Q: What does PW91 give for SrGaGeH (space group P3m1, #156)?
A: The volume per atom is 19.8 Å3/atom.

Q: What does PBEsol give for PtRu2 (space group P-3m1, #164)?
A: The volume per atom is 13.9 Å3/atom.

Task: estimate the LDA result for CaZn2P2 (space group P-3m1, #164) (at 20 GPa).
Answer: volume per atom 15.1 Å3/atom
As measured, CaZn2P2 (P-3m1) at ambient pressure has a volume of 19.31 Å³/atom (diffraction).

Task: estimate the LDA result for Heusler ScNi2In.
Answer: volume per atom 14.2 Å3/atom

Task: estimate the PBEsol result for InBN2 (space group P-4m2, #115) (biaxially strained by -0.5% in the (110) plane).
Answer: volume per atom 9.8 Å3/atom

Task: estimate the GFN1-xTB (tight binding) result for B2AsN (space group P-4m2).
Answer: volume per atom 9.6 Å3/atom

Q: What does LDA give for 3C-SiC (space group F-43m) (+2.4% uniaxial strain along [110])?
A: The volume per atom is 10.4 Å3/atom.
In experiments on unstrained SiC (F-43m), the volume is 10.35 Å³/atom (diffraction).

Q: What does PBEsol give for RuNi (space group R-3m)?
A: The volume per atom is 12.0 Å3/atom.